BaReH9 (P63/mmc): calculated and measured properties

Highest zone-center phonon (calculated without LO-TO splitting)
- calculated, DFT-r2SCAN: 2130 cm⁻¹
- calculated, DFT-PBE: 2077 cm⁻¹
- lab: 1991 cm⁻¹ (powder, Raman spectroscopy)

Density
- calculated, DFT-r2SCAN: 4.88 g/cm³
- calculated, DFT-PBE: 4.766 g/cm³
- lab: 4.86 g/cm³

Bulk modulus
- calculated, DFT-r2SCAN: 34.1 GPa
- lab: 23.9 GPa (powder, X-ray diffraction in a diamond anvil cell to 33 GPa)

Lattice constant c
- calculated, DFT-PBE: 9.688 Å
- lab: 9.322 Å (powder, synchrotron X-ray diffraction)

Lattice constant a
- calculated, DFT-PBE: 5.255 Å
- lab: 5.287 Å (powder, X-ray diffraction)
- lab: 5.288 Å (powder, synchrotron X-ray diffraction)